DFT results

## In5PS4Cl2 (space group Amm2, orthorhombic)
LAK results
mh* (harmonic average over directions): 0.479 mₑ

## HgCdSSe (space group P3m1, trigonal), [11-20] axis strained uniaxially by +0.75%
Stillinger-Weber (force field) results
remark: without LO-TO splitting
highest phonon wavenumber at q = 0 (without LO–TO splitting): 357 1/cm

## Sr6CN2Se (space group P4/mmm)
PBEsol results
atomic volume: 24.8 A^3/atom

## Co (space group Fm-3m, cubic), face-centered cubic starting structure
PBEsol results
near-Fermi-level density of states (DOS, window half-width ≈ 0.2 eV): 1.125 states/eV per atom
avg. Fermi velocity vF: 3.856 10⁵ m/s
spin polarization P close to the Fermi level: -73.22 %
maximum spin magnetic moment on a single atom: 1.707 Bohr magnetons
total energy with respect to the body-centered cubic phase: -95.76 meV/atom
measured: Co (cubic close-packed (fcc), nanocrystalline, Fm-3m): ordered moment = 1.8 μB (film, 21.6 nm, for Co, 300 K, SQUID magnetometry)

## VTiO4 (space group Pc, monoclinic), +0.75% (001) biaxial strain
PBE results
near-Fermi-level density of states (DOS, window half-width ≈ 0.4 eV): 0.340 states/eV per atom
spin polarization P close to the Fermi level: 89.83 %
maximum spin magnetic moment on a single atom: 0.969 Bohr magnetons
E(ε) − E(0): 0.867 meV/atom
avg. in-plane stress (+ = tension): 2.189 GPa

## TiZrSi4 (space group Pmmn, orthorhombic)
PBE results
theoretical Eg: 0.00 eV

## Al2Cd3Pt3 (space group Pmm2, orthorhombic)
MACE-MPA-0 (machine-learned potential) results
atomic volume: 18.1 A^3/atom

## Mg2PI (space group R3m)
GW (G0W0@PBE) results
theoretical min. direct gap: 2.191 eV

## TaAlCr2Se6 (space group R3, rhombohedral)
PBEsol results
ΔHf: -0.58 eV per atom

## ScSbTe3, free-standing 2D crystal
PBE results
average distance from each atom to its closest neighbor: 2.935 angstrom
separation of the outermost nuclei along the surface normal: 7.247 angstrom
lattice parameter along the a axis: 4.205 angstrom
b-axis length: 7.347 angstrom
mean distance d_avg of the 6 nearest atoms from the Sc site: 2.973 angstrom

## HfTiO4 (space group Pc)
PBE results
remark: doubtful
CBM effective mass: 2.94 mₑ

## Sn2HfBa3O9 (space group Cmmm, orthorhombic)
MACE-MPA-0 (machine-learned potential) results
lowest ω_opt(Γ) (< 0 if imaginary): 77.26 1/cm

## SiGe (space group P21/m), +2.4% biaxial strain in the (001) plane
GW (G0W0@PBE) results
theoretical min. direct gap: 0.831 eV

## PbSnBa2O6 (space group P4/mmm, tetragonal), under 10 GPa
PBEsol results
relative change in volume ΔV/V0: -6.362 %

## V2Ti2Si3Ge (space group Pm, monoclinic), [100] axis strained uniaxially by +1.2%
r2SCAN results
atomic volume: 14.3 A^3/atom

## Li6PBi (space group P-6m2, hexagonal), -0.75% (0001) biaxial strain
GW (G0W0@PBE) results
theoretical min. direct gap: 1.804 eV

## Ti2SnPb3O9 (space group Pmm2, orthorhombic)
revTPSS results
remark: doubtful
mh* (harmonic average over directions): 0.633 mₑ

## SnPb2Se4 (space group Ama2, orthorhombic)
r2SCAN results
theoretical min. direct gap: 1.706 eV

## BiCd2 (space group P6/mmm, hexagonal)
LDA results
remark: doubtful
near-Fermi-level density of states (DOS, window half-width ≈ 0.2 eV): 0.555 states/eV per atom

## Na2Zn2CSe (space group P4mm)
PBEsol results
remark: doubtful
length of lattice vector c: 7.048 angstrom
longest Na bond length in the first coordination shell: 3.047 angstrom

## TlRbPb2I6 (space group P4/mmm)
PBEsol results
atomic volume: 48.0 A^3/atom

## InPd2BiSb2 (space group R3m)
PBE results
atomic volume: 24.5 A^3/atom

## PaNa3F8 (space group I4/mmm, tetragonal), [001] axis strained uniaxially by -1.2%
PBEsol results
theoretical min. direct gap: 4.474 eV

## ZnHgTe2 (space group P-4m2, tetragonal), +3% biaxial strain parallel to (110), zero out-of-plane strain
PET-OMat-S (machine-learned potential) results
E(ε) − E(0): 13.79 meV/atom
avg. in-plane stress (+ = tension): 2.086 GPa

## Mo3VS8 (space group P-6m2), -4.5% biaxial strain in the (0001) plane
PBE+D3(BJ) results
ε⊥ (normal to the (0001) plane): 1.745 %

## Ga3InCd2O8 (space group R-3m, rhombohedral)
PBEsol results
C33: 301.6 GPa
C44: 46.70 GPa

## TiSn2N2O (space group I4/mmm, tetragonal)
PBEsol results
atomic volume: 13.3 A^3/atom

## Co5NbTa2Ti2 (space group P4/mmm, tetragonal), +3% (110) biaxial strain
vdW-DF results
remark: doubtful
E(ε) − E(0): 10.14 meV/atom

## IrMn3P (space group P-4m2, tetragonal)
r2SCAN results
remark: doubtful: it includes the strain energy of another functional's geometry
ΔHf: 0.02 eV per atom

## PdGe (space group P63mc, hexagonal), with the lattice vectors of PbGe
r2SCAN results
near-Fermi-level density of states (DOS, window half-width ≈ 0.2 eV): 0.574 states/eV per atom

## GeSSe, free-standing 2D crystal
HSE03 results
remark: doubtful: the step to a band edge, which was taken from another method's bands, may not hold here
theoretical Eg: 0.53 eV

## ZnMg2O3 (space group C2/m, monoclinic), -2% (010) biaxial strain
PBE results
longest Zn bond length in the first coordination shell: 2.165 angstrom
ε⊥ (normal to the (010) plane): 1.224 %